Computed values

crystal; space group; case; method; remark; result; measured
AlBe3Hg3CuTe8; P-4; H interstitial (H_i); r2SCAN+rVV10, against HSE06's band edges; -; "defect's donor level, below the conduction-band bottom 0.86 eV; defect's acceptor level, above the valence-band top 0.89 eV; defect's deepest level, from the nearer band edge 0.86 eV; formation energy of interstitial H⁺ at the valence-band top 1.10 eV"; -
Rh4Co3Ge; I4/mmm; -; r2SCAN; -; "shear modulus 66 GPa; Young's modulus 181 GPa"; -
MgC2; P42/mnm; -; an optimally tuned hybrid (PBE-based); -; "calculated excess of the least direct gap over the band gap, by the optimally tuned hybrid 0.17 eV; tuned share of exact exchange at short range 35.3 %; spread of the Wannier function that it's tuned on 1.76 Å²"; -
Nb6CsSb6; R-3m; -; r2SCAN+rVV10; -; "density 6.88 g/cm³; cohesive energy 4.83 eV/atom; states at Fermi level 0.70 per eV per atom"; -
HgVO6P; P2_1/c; -; HSE06; -; formation energy -1.92 eV per atom; -
Pt63K; Fm-3m; -; r2SCAN; -; "shear modulus 58 GPa; Young's modulus 162 GPa"; -
Ga3IrBa; Imma; -; r2SCAN; -; bulk modulus 85 GPa; -
SnAl3In4Zn2MgSbN12; P1; -; r2SCAN+rVV10; -; bulk modulus 161 GPa; -
Sc2SeS; R-3m; -; LDA; -; "density 4.69 g/cm³; energy above competing phases 50 meV/atom; states at Fermi level 0.48 per eV per atom"; -
TlMgF3; Fd-3m; (100) surface; r2SCAN+rVV10; "a learned potential puts a cut that couldn't be used 0.14 J/m² lower; the crystal distorts in a learned potential"; "semilocal electron affinity 6.30 eV; semilocal ionisation energy 7.30 eV"; -
Mo4W5Ta3(2 2 1) slab; C2/m; -; r2SCAN; -; surface energy 3.24 J/m²; -
MoLa3O7; P2_12_12_1; -; r2SCAN+U; -; volume 14.9 Å³ per atom; -
Ni3CoTe8; R-3m; -; r2SCAN; -; "density 6.94 g/cm³; energy above competing phases 9 meV/atom; cohesive energy 3.28 eV/atom; states at Fermi level 0.39 per eV per atom"; -
Na2Ba4C12H7; P-3m1; -; r2SCAN; -; volume 14.3 Å³ per atom; -
Ir2Ba3O9; P6_3/mmc; -; HSE06; -; calculated band gap 2.04 eV; -
TiHf2MgN4; P4/mmm; -; r2SCAN; -; formation energy -1.79 eV per atom; -
Ru2TiSi; Fm-3m; interstitial H; r2SCAN; may include the filling of a band; binding energy of one added H atom -1.88 eV; -
SnNiZr half-Heusler; -; -; r2SCAN+rVV10; -; calculated band gap 0.62 eV; band gap 0.46 eV (activation of high-temperature resistivity)
Hf10C6As5; P-6m2; -; r2SCAN; -; "density 11.41 g/cm³; energy above competing phases 70 meV/atom; cohesive energy 6.89 eV/atom; states at Fermi level 0.38 per eV per atom"; -
GeSi7; P-43m; -; r2SCAN; -; "density 2.73 g/cm³; energy above competing phases 4 meV/atom; cohesive energy 4.57 eV/atom"; -
Pd3S8; R-3; -; r2SCAN+rVV10; -; "shear modulus 24 GPa; Young's modulus 64 GPa"; -
Al2In2LiAs3Se2(0 0 1) slab; I-4m2; -; r2SCAN+rVV10; -; ionization energy 4.46 eV; -
Al16Zn8MnW6V; Pm; -; r2SCAN+rVV10; -; magnetic moment 0.00 μB per atom; -
ThCaSb2; R-3m; -; r2SCAN; -; volume 33.1 Å³ per atom; -